PBE0@PBE run on MgPbSSe in R3m, (11-20) surface, 6.1 Å film finished: theoretical Eg (direct) = 2.144 eV
r²SCAN run on trigonal InGaAlP3 in P3m1, trigonal, (11-20) facet, 7.9 Å film finished: theoretical Eg (direct) = 1.857 eV
r²SCAN+D3(BJ) run on chalcopyrite CuAlS2 finished: theoretical Eg (direct) = 2.124 eV; vs measured: band gap = 3.5 eV (chalcopyrite)
vdW-DF-C09 run on InAlSbAs in P3m1, (11-20) surface, 15.3 Å film finished: theoretical Eg (direct) = 0.561 eV
HSE06@PBE run on monoclinic MgSiO3 in C2/m, monoclinic finished: theoretical Eg (direct) = 6.299 eV; vs measured: MgSiO3 (enstatite, Pbca): band gap = 8.8 eV (300 K, normal-incidence specular reflectance)
HSE06@PBE run on orthorhombic Ga2AlAs3 in Imm2, orthorhombic, (100) facet, 8.1 Å film finished: theoretical Eg (direct) = 1.968 eV
HSE06@PBE run on In2AlPAs2 in Cm, (010) surface, 4.2 Å film finished: theoretical Eg (direct) = 2.483 eV
HSE06@PBE run on rhombohedral PbBrI in R3m, rhombohedral, isolated sheet, 1 layer finished: theoretical Eg (direct) = 3.853 eV
HSE06@PBE run on orthorhombic MoSSe in Pnma, orthorhombic finished: theoretical Eg (direct) = 1.767 eV
r²SCAN+D4 run on monoclinic Bi4InSbTe9 in Cm, monoclinic, isolated sheet, 2 layers finished: theoretical Eg (direct) = 0.687 eV
HSE06 run on rhombohedral SnSb2Te4 in R-3m, rhombohedral finished: theoretical Eg (direct) = 0.337 eV
LDA run on bronze-phase TiO2 finished: theoretical Eg (direct) = 2.798 eV; vs measured: TiO2 (anatase, I41/amd): smallest direct gap = 3.98 eV (experiment quoted from earlier work)
r²SCAN run on monoclinic Li2GaAlO4 in C2/m, monoclinic, (010) facet, 7.2 Å film finished: theoretical Eg (direct) = 3.086 eV
HSE06@PBE run on cubic K2SiF6 in Fm-3m, (110) surface, 11.4 Å film finished: theoretical Eg (direct) = 8.988 eV; vs measured: bulk K2SiF6 (Fm-3m): optical gap = 9.6 eV (powder, 7.3 K, exciton peak in synchrotron VUV luminescence excitation spectrum)
revTPSS run on rhombohedral Pb2SeTe in R-3m, rhombohedral finished: theoretical Eg (direct) = 0.535 eV; vs measured: PbSe0.5Te0.5 (alloy, Fm-3m): band gap = 0.3 eV (300 K, optical gap)
HSE06@PBE run on rutile GeO2 in P42/mnm, (101) surface, 9.6 Å film finished: theoretical Eg (direct) = 2.930 eV; vs measured: bulk GeO2 (rutile, P42/mnm): band gap = 4.68 eV (10 K, optical absorption)
PBE0@PBE run on Sn2SSe in Pmc21, sheet, 1 layer finished: theoretical Eg (direct) = 2.466 eV
HSE06@PBE run on rhombohedral RbYS2 in R-3m, rhombohedral, (11-20) facet, 6.1 Å film finished: theoretical Eg (direct) = 3.042 eV
PBE0@PBE run on tetragonal KLiZnS2 in I-4m2, tetragonal, (100) facet, 5.9 Å film finished: theoretical Eg (direct) = 3.134 eV
PBE run on antifluorite Li2O, (111) facet, 7.9 Å film finished: theoretical Eg (direct) = 3.133 eV
LDA run on rhombohedral Sr2N in R-3m, rhombohedral, (11-20) facet, 7.6 Å film (remark: doubtful: the gap is so narrow that the bands may be crossed or inverted) finished: theoretical Eg (direct) = 0.139 eV
rev-vdW-DF2 run on trigonal HfSn3S8 in P-3m1, trigonal, isolated sheet, 3 layers finished: theoretical Eg (direct) = 0.878 eV
HSE06 run on rhombohedral ZnHgTe2 in R3m, rhombohedral finished: theoretical Eg (direct) = 0.676 eV
PBE+D3(BJ) run on rhombohedral Al2PAs in R3m, rhombohedral finished: theoretical Eg (direct) = 2.098 eV